Simulation summary

* cobalt iron fluoride (Co3FeF12) (#2): r2SCAN+U mean atomic volume 14.5 Å^3/atom
* Li2Se2O7 (P-1): HSE06 hybrid DFT mean atomic volume 14.0 Å^3/atom
* lead titanium oxide (Pb2TiO5) (#41): r2SCAN+rVV10 mean atomic volume 13.5 Å^3/atom
* NaTl3Lu2Mn2Sc2S10 (#156): r2SCAN meta-GGA mean atomic volume 22.9 Å^3/atom
* PdSnGe (Cmce): r2SCAN meta-GGA mean atomic volume 19.6 Å^3/atom
* aluminum boride (AlB) (#166): r2SCAN meta-GGA mean atomic volume 10.6 Å^3/atom
* Ti2Ga3 intermetallic (#83), no spin: r2SCAN meta-GGA mean atomic volume 15.5 Å^3/atom [experiment: Ti2Ga3 (P4/m): volume = 15.84 Å³/atom (diffraction)]
* TcRu3 intermetallic (#187): r2SCAN meta-GGA mean atomic volume 13.7 Å^3/atom
* niobium vanadium oxide (Nb2VO3) (#123): r2SCAN meta-GGA mean atomic volume 11.9 Å^3/atom
* Ga8BiAs6N (#216): r2SCAN meta-GGA mean atomic volume 22.2 Å^3/atom
* Li2MoTcO6 (R3): r2SCAN+U mean atomic volume 10.0 Å^3/atom
* lanthanum vanadium fluoride (LaVF7) (#19): r2SCAN+U+rVV10 mean atomic volume 15.0 Å^3/atom
* zinc scandium oxide (ZnScO2) (#14): r2SCAN meta-GGA mean atomic volume 12.5 Å^3/atom
* Na2FeAlMo2O10 (#187): r2SCAN+U mean atomic volume 13.2 Å^3/atom
* indium selenide (InSe) (#176): r2SCAN+rVV10 mean atomic volume 37.1 Å^3/atom
* copper zinc sulfide (Cu2Zn3S4) (#156), no spin: r2SCAN+rVV10 mean atomic volume 17.8 Å^3/atom